Calculated properties

When Ba2CuAuO4 (P4/mmm) is calculated with SevenNet-0 (machine-learned potential), the Hill-averaged shear modulus G_H is 27.43 GPa, the E_Hill is 72.50 GPa, the C11 is 128.2 GPa, the C12 is 45.15 GPa, the C13 is 37.39 GPa and the C33 is 114.5 GPa.
When Ba2SrCa7Mg2 (I4mm) is calculated with PBEsol, the formation enthalpy is 0.00 eV/atom.
We ran PBEsol+SOC on Zr2As (I4/mmm) (-2% uniaxial strain along [001]) and found that its density of states within about 0.2 eV of the Fermi energy is 0.623 states/eV per atom.
We ran MACE-MPA-0 (machine-learned potential) on Ti2NbAlC2 (P3m1) and found that its lowest Γ-point phonon frequency excluding acoustic modes (imaginary reported as negative) is 60.44 cm⁻¹.
We ran MACE-MPA-0 (machine-learned potential) on RbK4CuO2S (P4/mmm) and found that its Hill-averaged shear modulus G_H is 8.20 GPa, its E_Hill is 21.87 GPa, its C11 is 40.48 GPa, its C12 is 6.75 GPa, its C13 is 11.92 GPa and its C33 is 60.09 GPa.
We ran PET-OMAD-S (machine-learned potential) on Ruddlesden-Popper Ba2SnO4 and found that its volume is 16.3 A^3/atom. When it is measured, the volume is 16.17 Å³/atom (diffraction).
When NiAs-type TiSe (+2% biaxial strain in the (11-20) plane, other dimensions held) is calculated with PBEsol (remark: doubtful), the avg. Fermi velocity v_F is 2.405 10⁵ m/s.
When RbCdAsBr3Cl3 (P1) is calculated with HSE06, the calculated energy gap is 4.08 eV.
When Be2Sn2P3As (C2) (+1.2% biaxial strain in the (001) plane) is calculated with HLE17, the calculated lowest direct bandgap is 1.588 eV.
When BeCd3Se4 (I-42m) is calculated with DD-r2SCANH, the calculated lowest direct bandgap is 2.434 eV.
We ran HSE06 on LaSnN (P4/nmm) and found that its formation enthalpy is -0.61 eV/atom.
When In2PbBr2I2 (C2/m) is calculated with SevenNet-l3i5 (machine-learned potential) (remark: without LO-TO splitting), the highest-frequency Γ mode without LO–TO splitting is 102 cm⁻¹.